Calculated properties

| formula | space group | system | expt. | theory | result |
|---|---|---|---|---|---|
| Ca2RuZnO6 | No. 87 | - | - | r2SCAN | mass density 4.997 g/cm³; average distance from each atom to its closest neighbor 2.021 angstrom; unit-cell edge length a 5.331 angstrom; c 8.011 angstrom; mean distance between the calcium site and the 12 closest atoms 2.742 angstrom |
| wurtzite zinc(II) oxide | No. 186 | +1.2% (10-10) biaxial strain | unstrained ZnO (P63mc): electron mass = 0.29 m_e | SCAN+rVV10 | me* 0.18 m₀ |
| iron hemiboride (Fe2B) | No. 140 | +1.2% (001) biaxial strain | unstrained Fe2B (tetragonal CuAl2-type, I4/mcm): ordered moment = 1.9 μB (for Fe) | TM | N(E) within ~0.2 eV of EF 0.651 states/eV per atom; spin polarisation of the electronic states near the Fermi level -12.50 %; largest on-site spin moment 1.987 μ_B |
| PSe2 | No. 166 | - | - | HSE06+D3(BJ) | N(E) within ~0.2 eV of EF 0.359 states/eV per atom |